Calculations on trigonal Al6P5N (P31m) (biaxially strained by +2.4% in the (0001) plane, cell otherwise fixed) with HSE06@PBE yield a computed minimum direct band gap of 2.256 eV. With PBE, we obtain for SrHfO2F2 (R3m) (on the lattice of BaHfO2F2) an average nearest-neighbor distance ⟨dNN⟩ of 2.254 Å and an average nearest-neighbor distance at the 8-coordinate Sr site of 2.647 Å. Calculations on rhombohedral AgNaCl2 (silver sodium chloride) (R-3m) with PBEsol yield a computed band-gap energy of 2.38 eV. Calculations on Mn2FePtNi12 (Pmmm) with PBEsol yield a D(E) averaged from about 0.4 eV below to about 0.4 eV above EF of 1.135 states/eV per atom, a spin polarization P close to the Fermi level of -25.74 % and a maximum site-projected spin moment of 3.202 μ_B. Calculations on Ti5C2N3 (C2/m) with r2SCAN yield a cell length a of 9.567 Å, a b lattice parameter of 4.267 Å, a unit cell dimension c of 6.761 Å, a mass density of 5.191 g/cc, an average nearest-neighbor distance ⟨dNN⟩ of 2.117 Å and a lattice parameter β (conventional cell) of 134.9 degrees. Calculations on cubic perovskite cesium calcium fluoride (Pm-3m) with PBEsol yield a static dielectric constant ε0 of 9.5. Calculations on WCo2 (P-3m1) with PW91 (remark: doubtful) yield a net magnetization of 0.24 μB per atom. With LAK, we obtain for ZrTi4N5 (R-3m) (-0.8% biaxial strain in the (10-10) plane) a D(E) averaged from about 0.2 eV below to about 0.2 eV above EF of 0.411 states/eV per atom, a strain energy Es of 2.086 meV/atom and a half-trace of the in-plane stress tensor (compression negative) of -4.546 GPa. Calculations on LiCo2 (P63/mmc) (no spin) with PBE (remark: doubtful: it includes the strain energy of another functional's geometry) yield an energy relative to the ferromagnetically initialized state of 209.5 meV per Co atom. Calculations on W3MoS5Se3 (Cm) with PBE+D3(BJ) yield a mean atomic volume of 18.3 Å³/atom. Calculations on monoclinic HfNbTi2O8 (hafnium niobium titanium oxide) (Cm) with r2SCAN (remark: doubtful) yield a D(E) averaged from about 0.4 eV below to about 0.4 eV above EF of 0.283 states/eV per atom. Calculations on Ge2VBiS5 (P3m1) with LDA+U yield a maximum site-projected spin moment of 2.051 μ_B. With r2SCAN, we obtain for zinc-blende gallium nitride (+1% equibiaxial strain in (001)) a strain energy Es of 1.889 meV/atom and a half-trace of the in-plane stress tensor (compression negative) of 2.636 GPa. As measured, unstrained MgRh6P4 (P-6m2) has a volume of 13.69 Å³/atom (diffraction). Calculations on hexagonal MgRh6P4 (magnesium rhodium phosphide) (P-6m2) (-1% equibiaxial strain in (0001)) with r2SCAN yield a mean atomic volume of 13.6 Å³/atom. With PBE0@PBE, we obtain for cubic RbMoIn2F6 (rubidium molybdenum indium fluoride) (Fm-3m) a net magnetization of 0.30 μB per atom. Calculations on SrAl2TiO6 (P4/mmm) with HSE03 yield a computed band-gap energy of 1.03 eV. With PBEsol, we obtain for orthorhombic In3B5N8 (Pmm2) (remark: doubtful: it includes the strain energy of another functional's geometry) a ΔEf of -0.18 eV/atom. In experiments on Si (Fd-3m), the bulk modulus is 98.8 GPa (isothermal). Calculations on silicon with r2SCAN yield a compression modulus of 97 GPa. Calculations on orthorhombic Cu2SeBr2 (Pmmm) (pressure: 1 GPa) with r2SCAN+D3(BJ) yield a D(E) averaged from about 0.2 eV below to about 0.2 eV above EF of 0.784 states/eV per atom. Calculations on a nanosheet of ZrSnS4 (zirconium tin sulfide) with LDA yield a valence band maximum below the vacuum level of 6.75 eV. Calculations on trigonal TiPt2Se6 (titanium platinum selenide) (P-3m1) with revTPSS yield a D(E) averaged from about 0.2 eV below to about 0.2 eV above EF of 0.266 states/eV per atom. Calculations on orthorhombic ZrTiCu2 intermetallic (Amm2) (-1.6% equibiaxial strain in (100)) with PBEsol yield a maximum first-shell Zr–neighbour separation r_max of 3.177 Å and a strain perpendicular to the (100) plane of 1.653 %. With PET-MAD-S 1.6 (machine-learned potential), we obtain for trigonal SrCa2F6 (strontium calcium fluoride) (P-3m1) a C44 of 44.43 GPa. With PBEsol, we obtain for tetragonal ScAlAs2 (scandium aluminum arsenide) (P4/mmm) a ΔEf of -0.74 eV/atom. With HSE06@PBE, we obtain for a nanosheet of HfSTe (remark: doubtful) an electron affinity (EA) of 4.90 eV. Experiment gives Rh (fcc, Fm-3m) a density of 12.45 g/cm³. With PBE, we obtain for hexagonal close-packed rhodium a mass density of 12.12 g/cc, an average nearest-neighbor distance ⟨dNN⟩ of 2.699 Å, a cell length a of 2.724 Å, a unit cell dimension c of 4.388 Å and an average nearest-neighbor distance at the 12-coordinate Rh site of 2.712 Å. With PBEsol, we obtain for CoCrO4 (Pnma) a maximum site-projected spin moment of 0.586 μ_B. Calculations on orthorhombic titanium orthosilicate (Cmmm) (-1.5% equibiaxial strain in (010)) with PBE yield a strain energy Es of 9.907 meV/atom and a half-trace of the in-plane stress tensor (compression negative) of -11.62 GPa. Calculations on orthorhombic Al4PAs3 (Pmm2) with PBEsol (remark: doubtful) yield a mh* (harmonic average over directions) of 0.278 m_e. With PBEsol, we obtain for cubic La3YTi4O12 (lanthanum yttrium titanium oxide) (Im-3m) a ΔEf of -3.28 eV/atom. Measurements on unstrained LiCl (Fm-3m) find a volume of 17.00 Å³/atom (diffraction). Calculations on rock-salt lithium chloride (under uniaxial strain of +2% in the [111] direction) with r2SCAN (remark: doubtful) yield a mean atomic volume of 17.0 Å³/atom. With PBE, we obtain for rhombohedral La5YO9 (lanthanum yttrium oxide) (R3) (remark: doubtful) a mh* (harmonic average over directions) of 2.241 m_e.